At the a learned potential, at 300 K with vibrations, on a structure that the potential relaxed and DFT didn't level, Li9Zn2P2F7 in P4/nmm shows a volume at 300 K with vibrations by a learned potential of 10.74 Å³ per atom. In the lab, MnWO4 (P2/c) shows a volume of 11.58 Å³/atom (diffraction). At the a learned potential, at 300 K with vibrations, on a structure that the potential relaxed and DFT didn't level, MnWO4 in P2/c shows a volume at 300 K with vibrations by a learned potential of 11.58 Å³ per atom. According to a learned potential, at 300 K with vibrations, on a structure that the potential relaxed and DFT didn't, tetragonal CuGa2Ti in No. 123 has a volume at 300 K with vibrations by a learned potential of 14.60 Å³ per atom. According to a learned potential, at 300 K with vibrations, on a structure that the potential relaxed and DFT didn't, tetragonal Hg3IrTm4 in No. 123 has a volume at 300 K with vibrations by a learned potential of 22.61 Å³ per atom. According to a learned potential, at 300 K with vibrations, on a structure that the potential relaxed and DFT didn't, monoclinic Ni2Sn2Tb in No. 11 has a volume at 300 K with vibrations by a learned potential of 19.06 Å³ per atom. At the a learned potential, at 300 K with vibrations, on a structure that the potential relaxed and DFT didn't level, hexagonal CLuSnY in No. 186 shows a volume at 300 K with vibrations by a learned potential of 21.41 Å³ per atom. According to a learned potential, at 300 K with vibrations, on a structure that the potential relaxed and DFT didn't, MgTcSb in P4/nmm has a volume at 300 K with vibrations by a learned potential of 20.01 Å³ per atom. According to a learned potential, at 300 K with vibrations, on a structure that the potential relaxed and DFT didn't, Zr5Pb3N in P63/mcm has a volume at 300 K with vibrations by a learned potential of 20.21 Å³ per atom.